First-principles data

- rhombohedral As₂Au₃CsTl₂ (R3̄m): hybrid DFT (HSE06) calculated band gap 0.97 eV
- orthorhombic FO₅TiTlW (Ima2): DFT (PBEsol) calculated band gap 1.82 eV
- monoclinic niobium(IV) oxychloride (P2₁/c): hybrid DFT (HSE06) calculated band gap 1.74 eV
- orthorhombic As₂K₂Pt (Cmcm): DFT (PBE) calculated band gap 0.00 eV
- trigonal H₄NiSr₂ (P3̄m1): DD-r2SCANH with spin-orbit coupling calculated band gap 0.37 eV
- orthorhombic CaFrI₃ (Pnma): hybrid DFT (HSE06) calculated band gap 4.93 eV
- Bi2ZnTiO6 (R3): hybrid DFT (HSE06) calculated band gap 4.19 eV
- tetragonal Cl₄PtTl₂ (P4/mmm): hybrid DFT (HSE06) calculated band gap 2.38 eV
- CaAl2Si2-type As₂BaCd₂: hybrid DFT (HSE06) calculated band gap 0.98 eV; vs measured: band gap = 0.73 eV (powder, photoluminescence)
- tetragonal K₂LiLuP₂ (P4̄m2): r2SCANh calculated band gap 2.73 eV
- orthorhombic Cs₅F₅O₂ (Cmmm): HSE06+D3 calculated band gap 3.79 eV
- hexagonal dipotassium telluride (P6₃/mmc): hybrid DFT (HSE06) calculated band gap 2.24 eV
- Th3NbSn4Ge (P-31m): DFT (r2SCAN) calculated band gap 0.00 eV
- rhombohedral Cl₆LiNiRh (R3): DFT (r2SCAN) calculated band gap 2.18 eV
- hexagonal Cs₃SSe₂ (P6̄2m): hybrid DFT (HSE06) calculated band gap 1.94 eV
- orthorhombic CdMg₃S₄ (Pmmm): hybrid DFT (HSE06) calculated band gap 2.35 eV